Computed values

RS-DDH gives NiO in R-3m (+0.75% uniaxial strain along [1-100]) (remark: doubtful: the step to a band edge, which was taken from another method's bands, may not hold here) a calculated Eg of 2.78 eV. When unstrained NiO (R-3m) is measured, the band gap is 4.0 eV (powder, O K-edge x-ray emission and absorption). HSE06@PBE gives an atomically thin sheet of GeSb₂Te₄ (+1% uniaxial strain along the shortest lattice vector) a calculated Eg of 0.66 eV. HSE06 predicts that ordered Sn₃Te₀.₅Se₀.₅ in Pmm2, no. 25 (under biaxial strain of +1.6% in the (010) plane) has a calculated Eg of 0.00 eV. r²SCAN+rVV10 predicts that VMnFeMg in P-43m, no. 215 (remark: doubtful) has a calculated Eg of 0.00 eV. HSE12 gives Ru₇Co in Fm-3m, no. 225 (under biaxial strain of -0.8% in the (001) plane) a calculated Eg of 0.00 eV. LMBJ gives PbGe₂Cl₆ in C2/m, no. 12 (-3% [100] uniaxial strain) a calculated Eg of 4.04 eV. r2SCAN gives ErAgS2 in I41md a calculated Eg of 0.00 eV. r2SCAN gives K₂MnS₂ in Ibam, no. 72 (-1.5% [100] uniaxial strain) a calculated Eg of 1.95 eV. BEEF-vdW gives hexagonal PtSn a calculated Eg of 0.00 eV. Measurements on it find a band gap of 0 eV (B8_1, a metal, no gap). HSE12 gives FeAsO₄ in I4₁/a, no. 88 (under 6 GPa) a calculated Eg of 3.99 eV. r2SCAN predicts that RuCo₂AlC in P4/mmm, no. 123 has a calculated Eg of 0.00 eV. B3PW91 gives Li₃BrI₂ in Imm2, no. 44 a calculated Eg of 5.74 eV. PBEsol gives Lu₄ScAl₅ in P4/mmm, no. 123 (at the lattice parameters of Lu₄ScIn₅) a calculated Eg of 0.00 eV. HSE06 predicts that K₂TaNbO₆ in Fm-3m, no. 225 has a calculated Eg of 3.13 eV. In experiments on KTa0.5Nb0.5O3 (alloy), the band gap is 3.6 eV. HSE12 predicts that C₉H₃I₂NO₂S in C2/c, no. 15 has a calculated Eg of 3.89 eV. HSE06+D3 predicts that Sc₂In₂SeS₅ in Cm, no. 8 has a calculated Eg of 1.99 eV. TPSSh gives Cs₂NaRhF₆ in Fm-3m, no. 225 a calculated Eg of 3.56 eV. LDA gives NbW3Mo in Fmm2 (at 8 GPa) a calculated Eg of 0.00 eV. r²SCAN+D3(BJ) gives berndtite (SnS₂) in P-3m1, no. 164 a calculated Eg of 1.76 eV. In experiments on it, the band gap is 2.2 eV (n-type). HSE06@PBE gives MgPbSSe in P-6m2, no. 187 a calculated Eg of 1.14 eV. HSE03 gives Sn2Te in P63/mmc a calculated Eg of 0.00 eV. HISS predicts that TiTa₅Ge₃ in R3, no. 146 (under biaxial strain of +1.6% in the (0001) plane) has a calculated Eg of 0.00 eV. r²SCAN+D3(BJ) predicts that C₈H₄Cl₂N₂ in C2/c, no. 15 has a calculated Eg of 2.76 eV. DSH gives PbGeGa₂F₁₀ in C2, no. 5 a calculated Eg of 7.26 eV.